{"formula": "PbSi₅C₅Sn", "sg": "#156", "xc": "TPSS", "remark": "doubtful: it includes the strain energy of another functional's geometry", "E_f [eV per atom]": 0.14}
{"formula": "RbCs₃", "sg": "#225", "case": "+1% (111) biaxial strain", "xc": "PBEsol", "unit-cell parameter a [Å]": 11.82, "density [g/cc]": 1.947, "nearest-neighbor distance averaged over all atoms [Å]": 5.069, "minimum first-shell distance around Cs [Å]": 5.067, "largest Cs–ligand distance in the first coordination shell [Å]": 5.136, "strain perpendicular to the (111) plane [%]": -0.404}
{"formula": "SnZnCdO₄", "sg": "#74", "xc": "HSE06@PBE", "calculated Eg (direct) [eV]": 2.082}
{"formula": "ZnLaPO", "sg": "#129", "case": "+1% (100) biaxial strain", "xc": "LDA", "directional harmonic mean hole mass ⟨1/mh*⟩⁻¹ [m_0]": 0.397}
{"formula": "rhombohedral Bi", "sg": "R-3m", "xc": "r2SCAN", "unit-cell parameter a [Å]": 4.534, "unit-cell parameter c [Å]": 12.37, "density [g/cc]": 9.454, "nearest-neighbor distance averaged over all atoms [Å]": 3.073, "minimum first-shell distance around Bi [Å]": 3.073, "largest Bi–ligand distance in the first coordination shell [Å]": 3.630, "lab value": "a = 4.55, c = 11.862 Å (α, rhombohedral, hexagonal axes), density = 9803 kg/m³ (rhombohedral)"}
{"formula": "4H-Ag", "sg": "P63/mmc", "case": "+2.25% shear strain between [1-100] and [0001]", "xc": "PET-MAD-S 1.6 (machine-learned potential)", "strain energy [meV per atom]": 0.665, "shear stress σs [GPa]": 0.556}
{"formula": "VLi₂OF₃", "sg": "#76", "xc": "r2SCAN", "net magnetic moment μ [μB per atom]": 0.29}
{"formula": "In2GaAlS6", "sg": "R3", "xc": "PBE", "calculated energy gap [eV]": 0.95}
{"formula": "cubic silver oxide", "case": "uniaxial [110] strain of +1.6%, laterally clamped", "xc": "PET-OMat-S (machine-learned potential)", "remark": "without LO-TO splitting", "highest Γ-point phonon frequency [1/cm]": 501, "lab value": "unstrained Ag2O (Pn-3m): highest zone-centre phonon = 540 cm⁻¹ (powder, 300 K, far-infrared absorption)"}
{"formula": "Al₃RuW", "sg": "#107", "xc": "PBE", "N(E) within ~0.2 eV of EF [states/eV per atom]": 0.758}
{"formula": "AlInPSb", "sg": "#115", "xc": "HSE06", "calculated energy gap [eV]": 0.90}
{"formula": "Cd₂I₃Cl", "sg": "#166", "case": "+1.6% biaxial strain in (0001), no Poisson relaxation", "xc": "PBE+D3(BJ)", "nearest-neighbor distance averaged over all atoms [Å]": 2.895, "minimum first-shell distance around I [Å]": 2.985, "largest I–ligand distance in the first coordination shell [Å]": 2.991}
{"formula": "TaOS", "sg": "Pmn21", "xc": "PBEsol", "cell volume per atom [Å³/atom]": 15.3}
{"formula": "Al₅Cu₄Ag", "sg": "#12", "xc": "PET-OMat-S (machine-learned potential)", "E_f [eV per atom]": -0.17}
{"formula": "Pt3Al7", "sg": "Im-3m", "xc": "MACE-MPA-0 (machine-learned potential)", "E_f [eV per atom]": -0.76}
{"formula": "Si₂COS", "sg": "#9", "case": "[010] axis strained uniaxially by -1.6%", "xc": "PBEsol", "largest O–ligand distance in the first coordination shell [Å]": 1.664, "average transverse strain [%]": 0.158}